MnP-type palladium monogermanide in Pnma, #62 | r²SCAN | crystal density: 9.214 g/cm3 | mean nearest-neighbour distance: 2.495 Å | a: 5.776 Å | b lattice parameter: 3.554 Å | cell parameter along the c axis: 6.288 Å | average distance from Pd to its 10 nearest neighbors: 2.742 Å [experiment: a = 5.8, b = 3.5 Å (powder, X-ray diffraction, on the paper's own axes)]